Si₂O₃(OH)₂·2H₂O [Fdd2, #43]
functional: r2SCAN+rVV10
formation enthalpy: -1.8 eV per atom
lab value: H6Si2O7 (phase not stated): formation enthalpy -611.2 kcal/mol (298 K)

CsAgH₂ [I4/mcm, #140]
functional: AFQMC on cohesion (against r2SCAN)
AFQMC correction to the cohesive energy: -0.01 eV per atom

PdSeS [Pca2₁, #29], start: HSE06
functional: G0W0 from HSE06
lowest direct QP gap from one-shot GW starting from HSE06: 1.62 eV
smallest vertical gap relative to the band gap E_g, both from HSE06-based G₀W₀: 0.67 eV
lab value: PdSeS (alloy, Pbca): band gap 0.65 eV

Ta₃S₂ [Aem2, #39]
functional: r2SCAN+rVV10
calculated density: 11.12 g cm⁻³
energy relative to competing phases: -42 meV per atom
E_coh per atom: 7.12 eV per atom
density of states at the Fermi level: 0.07 per eV per atom

K₂PtSe₆ [C2/c, #15], spin-unpolarized
functional: r2SCAN+rVV10
average volume per atom: 30 Å³/atom

FeTi2O6 [P-421m]
functional: r2SCAN+U
average volume per atom: 10 Å³/atom

LaScSe₃ [Pnma, #62], gap: HSE06, wavelength: 589, thickness: 500
functional: r2SCAN with independent particles and HSE06's gap, at long wavelengths
zero-frequency IPA refractive index n(0): 2.76
Δn(ω→0) in the IPA: 0.068

CoICl [Cc, #9]
functional: r2SCAN+U+rVV10
calculated density: 4.00 g cm⁻³

Ni₃Fe₃O₈ [Imm2, #44]
functional: r²SCAN
magnetic moment: 0.4 μB/atom

Zr₂Ni₃Ge [P6₃/mmc, #194]
functional: r²SCAN
magnetic moment: 0.0 μB/atom

LiSrCa₂ [F4̄3m, #216]
functional: GGA-PBE
formation enthalpy: 0.1 eV per atom

SrCuGe₃ [I4mm, #107]
functional: r²SCAN
calculated density: 6.15 g cm⁻³
energy relative to competing phases: 34 meV per atom
E_coh per atom: 3.80 eV per atom
density of states at the Fermi level: 0.20 per eV per atom

L12 LaPb₃ [Pm3̄m, #221]
functional: the RPA on formation and cohesion (on PBEsol's orbitals)
RPA-calculated E_form: -0.49 eV per atom
lab value: formation enthalpy -0.5332 eV/atom (AuCu3 type, 298 K, DTA)

MgZr₂ [I4/mmm, #139]
functional: r²SCAN
computed VBM–CBM gap: 0.0 eV

Ca₃AgRuO₆ [C2/c, #15]
functional: r²SCAN
formation enthalpy: -2.1 eV per atom

TiCuAu [Imm2, #44]
functional: r²SCAN
average volume per atom: 15 Å³/atom